Computed values

LDA run on NiAs-type MgTe, -0.5% uniaxial strain along [1-100] finished: atomic volume = 25.5 Å³/atom; vs experiment: unstrained MgTe (P63mc): volume 33.00 Å³/atom (diffraction)
r2SCAN run on Ti2Co3Al3 in P4mm finished: atomic volume = 13.1 Å³/atom
PBEsol run on BaAuP in P-6m2 finished: atomic volume = 24.8 Å³/atom
PBEsol run on PuSi in Pm-3m finished: atomic volume = 19.6 Å³/atom; vs experiment: PuSi (Pnma): volume 21.85 Å³/atom (diffraction)
r2SCAN run on MoRu3Ni2 in Amm2, -1% uniaxial strain along [100] finished: atomic volume = 12.9 Å³/atom
PBEsol run on SrAl2TiO6 in R32 finished: atomic volume = 10.1 Å³/atom
HSE06 run on TaPdAg in I4mm finished: atomic volume = 16.3 Å³/atom
PET-MAD-S 1.6 (machine-learned potential) run on Y2Pb in P4/nmm finished: atomic volume = 29.8 Å³/atom
HSE06 run on Y4CoPtPd in P2/m finished: atomic volume = 22.7 Å³/atom
r2SCAN run on MoAs2 in Cmc2_1, at 12 GPa finished: atomic volume = 16.0 Å³/atom; vs experiment: MoAs2 (C2) at ambient pressure: volume 16.77 Å³/atom (diffraction)
EAM (force field) run on NiPtAg4Cu10 in Pm, +1.5% uniaxial strain along [001] finished: atomic volume = 13.6 Å³/atom
EAM (force field) run on FeCuNi5 in Imm2 finished: atomic volume = 11.1 Å³/atom
r2SCAN run on LiScInAl in Pmmm finished: atomic volume = 19.5 Å³/atom
PET-MAD-S 1.6 (machine-learned potential) run on Al5As4Sb in Imm2, +1.2% biaxial strain in the (001) plane finished: atomic volume = 24.4 Å³/atom
HSE06 run on MgGeTl2In2O8 in Cm finished: atomic volume = 14.5 Å³/atom
PBEsol run on Ba2SrCu3As3 in R32, -0.5% uniaxial strain along [11-20] finished: atomic volume = 23.3 Å³/atom
HISS run on Nb2Au in C2/m finished: atomic volume = 17.7 Å³/atom
r²SCAN+rVV10 run on CoIn2 in Fddd, at 7.5 GPa finished: atomic volume = 16.7 Å³/atom; vs experiment: CoIn2 (Fddd) at ambient pressure: volume 18.46 Å³/atom (diffraction)
HSE06 run on Pb2CdSnTe4 in R3m, -1% uniaxial strain along [0001] finished: atomic volume = 32.1 Å³/atom
r2SCAN run on Al2TeS in P4/mmm (remark: doubtful) finished: atomic volume = 21.5 Å³/atom
MS-PBEl run on WTiSiC3 in P3m1 finished: atomic volume = 12.2 Å³/atom
r2SCAN run on Cu2HgPbSeTe3 in Cm finished: atomic volume = 29.7 Å³/atom
PBEsol run on CoAu3Ta4 in P-3m1 finished: atomic volume = 18.6 Å³/atom
r2SCAN run on PbSrSTe in R3m finished: atomic volume = 31.7 Å³/atom
HSE06 run on La2RhPdB2N2 in P-4m2 finished: atomic volume = 14.1 Å³/atom
TM run on BaCaNH in P6_3mc finished: atomic volume = 19.1 Å³/atom
PET-OMat-S+D3(BJ) (machine-learned potential) run on Ag3AsS4 in Pmn2_1, at 0.5 GPa finished: atomic volume = 21.4 Å³/atom; vs experiment: Ag3AsS4 (Pmn21) at ambient pressure: volume 22.33 Å³/atom (diffraction)
LDA run on Ga4GeSb2Se in I-42m finished: atomic volume = 25.4 Å³/atom
MACE-MPA-0 (machine-learned potential) run on V2Nb2CN in P3m1 finished: atomic volume = 12.3 Å³/atom
r2SCAN run on K2LiGaF6 in Fm-3m finished: atomic volume = 12.4 Å³/atom
SevenNet-l3i5 (machine-learned potential) run on Ca3CuN2O in P4/mmm, +2% uniaxial strain along [001] finished: atomic volume = 15.5 Å³/atom
HSE06 run on CrPt4AuP in P4/mmm finished: atomic volume = 15.4 Å³/atom